{"compound": "(C2N2)(Cl2)", "space_group": "#71", "measured": "(C2N2)(Cl2) (Pmmn): volume 21.63 Å³/atom (diffraction)", "method": "r2SCAN+D4", "volume per atom [Å³/atom]": 22.7}
{"compound": "AuBO2", "space_group": "#155", "method": "PBE", "volume per atom [Å³/atom]": 34.8}
{"compound": "KBiHf2O6", "space_group": "#146", "method": "PBE", "volume per atom [Å³/atom]": 14.5}
{"compound": "LiCu3Br3Cl", "space_group": "#160", "method": "r2SCAN+rVV10", "volume per atom [Å³/atom]": 21.7}
{"compound": "CdGaCrF5", "space_group": "#47", "method": "r2SCAN+U", "volume per atom [Å³/atom]": 18.4}
{"compound": "Sc2Ir5SiB2", "space_group": "#127", "measured": "volume 13.06 Å³/atom (diffraction)", "method": "PBE", "volume per atom [Å³/atom]": 13.3}
{"compound": "BaHgF4", "space_group": "#140", "method": "r2SCAN", "volume per atom [Å³/atom]": 17.8}
{"compound": "Mn4FeCo7Si4", "space_group": "Pmm2", "method": "r2SCAN", "volume per atom [Å³/atom]": 11.0}
{"compound": "V4SeS3", "space_group": "#194", "method": "r2SCAN", "volume per atom [Å³/atom]": 16.5}
{"compound": "Sr3PbH2", "space_group": "Cmcm", "method": "r2SCANh", "volume per atom [Å³/atom]": 27.5}
{"compound": "Tl4(CO3)F2", "space_group": "#8", "method": "r2SCAN", "volume per atom [Å³/atom]": 20.0}
{"compound": "Mg2Cu", "space_group": "#70", "measured": "volume 18.22 Å³/atom (diffraction)", "method": "PBE", "volume per atom [Å³/atom]": 18.2}